{"compound": "C₅Si₃", "space_group": "Cm", "method": "HSE06", "volume per atom [Å^3/atom]": 9.1}
{"compound": "cubic perovskite OsBaO₃", "system": "external pressure of 16 GPa", "method": "PBEsol", "volume per atom [Å^3/atom]": 12.0}
{"compound": "NiNbAl2", "space_group": "P4/mmm", "method": "LDA", "volume per atom [Å^3/atom]": 13.9}
{"compound": "AlCl3", "space_group": "R-3", "system": "at 6 GPa", "method": "r2SCAN+rVV10", "volume per atom [Å^3/atom]": 18.7, "experimental value": "AlCl3 (C2/m) at ambient pressure: volume 22.09 Å³/atom (diffraction)"}
{"compound": "Y₂Se₂Te", "space_group": "Immm", "method": "SevenNet-l3i5 (machine-learned potential)", "volume per atom [Å^3/atom]": 32.6}
{"compound": "Zr2MnCo6Sn3", "space_group": "Immm", "method": "PET-OMat-S (machine-learned potential)", "volume per atom [Å^3/atom]": 14.9}
{"compound": "Al₃Ga₃P₂Sb₄", "space_group": "P3m1", "system": "-0.75% axial strain in the [11-20] direction", "method": "r²SCAN", "volume per atom [Å^3/atom]": 26.0}
{"compound": "AuIrTi₄", "space_group": "P4/mmm", "method": "HSE06", "volume per atom [Å^3/atom]": 16.1}
{"compound": "ordered GaP₀.₈Sb₀.₂", "space_group": "Imm2", "method": "r2SCAN+D4", "volume per atom [Å^3/atom]": 21.5}
{"compound": "PtPdIr₈", "space_group": "P4/m", "method": "PET-OMat-S (machine-learned potential)", "volume per atom [Å^3/atom]": 14.7}
{"compound": "HfTlS₂Cl", "space_group": "P2₁/m", "system": "+1.5% axial strain in the [010] direction", "method": "OFR2", "volume per atom [Å^3/atom]": 25.6}
{"compound": "GeSi7", "space_group": "P-43m", "method": "GFN1-xTB (tight binding)", "volume per atom [Å^3/atom]": 22.3}
{"compound": "Cu₃NiLa₂", "space_group": "Pmm2", "method": "HSEsol", "volume per atom [Å^3/atom]": 19.8}
{"compound": "In2B2AsBi3", "space_group": "C2", "method": "PBEsol", "volume per atom [Å^3/atom]": 25.5}
{"compound": "HgScAu2Si2", "space_group": "P-6m2", "system": "+3% biaxial strain in the (0001) plane", "method": "HSE06", "volume per atom [Å^3/atom]": 18.8}
{"compound": "Rb2PbF2Cl2", "space_group": "I4/mmm", "method": "r2SCAN+rVV10+SOC", "volume per atom [Å^3/atom]": 26.9}